Calculated properties

We ran DFT-PBE on the (001) facet of Al$_2$CuAg$_2$ (Immm, no. 71) (slab thickness = 13.6 Å) and found that its work function φ is 4.22 eV.
We ran DFT-PBEsol on the (10$\bar{1}$0) facet of W$_2$Ta (P$\bar{3}$m1, no. 164) (slab thickness = 3.9 Å) and found that its work function φ is 4.47 eV.
We ran DFT-PBEsol on the (100) facet of Ti$_4$CN (I$\bar{4}$m2, no. 119) (slab thickness = 8.3 Å) and found that its work function φ is 3.55 eV.
We ran rSCAN on the (100) facet of MoWN (I$\bar{4}$m2, no. 119) (slab thickness = 4.2 Å) and found that its work function φ is 4.09 eV.
We ran DFT-PBE on the (111) surface of Mn3Ge (Pm-3m) (8.3 Å film) and found that its work function φ is 4.50 eV.
We ran PBE+D3(BJ) on a thin film exposing the (001) face of BiSn (ca. 10 Å thick, outermost tin exchanged for gallium) and found that its work function φ is 4.12 eV.
We ran DFT-PBE on the (010) facet of NbVS$_4$ (Cmmm, no. 65) (slab thickness = 8.3 Å) and found that its work function φ is 5.40 eV.
When the (10$\bar{1}$0) facet of MoTaN$_2$ (P$\bar{3}$m1, no. 164) (slab thickness = 9.9 Å) is calculated with DFT (LDA), the work function φ is 4.56 eV.
We ran DFT (LDA) on the (100) facet of Al$_9$Nb$_2$Ti (C2/m, no. 12) (slab thickness = 20.4 Å) and found that its work function φ is 4.48 eV.
We ran DFT-PBE on the (0001) facet of hcp Ag (P6$_3$/mmc, no. 194) (slab thickness = 9.6 Å) and found that its work function φ is 4.51 eV. Experiment gives Ag (phase not stated) a work function of 4.5 eV (approximate value, before Cs deposition).
We ran DFT-PBE on the (11$\bar{2}$0) facet of rhombohedral Sb (R$\bar{3}$m, no. 166) (slab thickness = 8.8 Å) and found that its work function φ is 4.32 eV. Measurements on Sb (A7, R-3m) find a work function of 4.56 eV (photoelectric).
We ran DFT (LDA) on the (11$\bar{2}$0) facet of CrTiC$_2$ (R$\bar{3}$m, no. 166) (slab thickness = 5.9 Å) (remark: doubtful) and found that its work function φ is 4.61 eV.
We ran DFT-PBE on the (100) facet of rutile VO$_2$ (slab thickness = 4.5 Å) and found that its work function φ is 5.29 eV. As measured, VO2 (P21/c) has a work function of 4.81 eV.
We ran rev-vdW-DF2 on the (0001) facet of beta-MoSi$_2$ (slab thickness = 6.6 Å) and found that its work function φ is 4.42 eV. Experiment gives MoSi2 (I4/mmm) a work function of 4.5 eV (approximate mid-value of reported values).
When a thin film exposing the (111) face of Rb$_2$SbCl$_6$ (ca. 12 Å thick, outermost rubidium exchanged for cesium) is calculated with WC, the work function φ is 4.89 eV.
We ran DFT (LDA) on a sheet of TiPtSe2Te2 (Cm) (2 layers) (remark: doubtful) and found that its work function φ is 4.98 eV.
When the (110) facet of MoGeSi (I4mm, no. 107) (slab thickness = 9.3 Å) is calculated with DFT-PBE, the work function φ is 4.24 eV.
When the (11$\bar{2}$0) facet of SnNiAuIn (P3m1, no. 156) (slab thickness = 8.3 Å) is calculated with DFT-PBE, the work function φ is 4.42 eV.
We ran DFT-PBE on the (100) facet of TaVO$_4$ (Cmmm, no. 65) (slab thickness = 13.2 Å) and found that its work function φ is 4.40 eV.
We ran PBEsol+D3(BJ) on the (0001) facet of Ti$_2$O$_3$ (R$\bar{3}$c, no. 167) (slab thickness = 6.9 Å) and found that its work function φ is 3.13 eV. As measured, Ti2O3 (R-3c) has a work function of 3.9 eV (single crystal, (10-12) face, UHV cleaved).
We ran DFT-PBEsol on the (11$\bar{2}$0) facet of Pb$_2$SSe (R$\bar{3}$m, no. 166) (slab thickness = 6.5 Å) and found that its work function φ is 4.40 eV.
When a thin film exposing the (001) face of TiSi$_2$ (ca. 9 Å thick, outermost titanium exchanged for zirconium) is calculated with DFT-PBE, the work function φ is 3.44 eV.
We ran DFT-PBE on the (0001) facet of hcp Zn (P6$_3$/mmc, no. 194) (slab thickness = 12.4 Å) and found that its work function φ is 4.07 eV. Experimentally, it has a work function of 4.4 eV (single crystal, (0001) face, photoemission).
When a two-dimensional structure of SnHfS$_3$Se is calculated with DFT-PBEsol (remark: doubtful), the work function φ is 6.08 eV.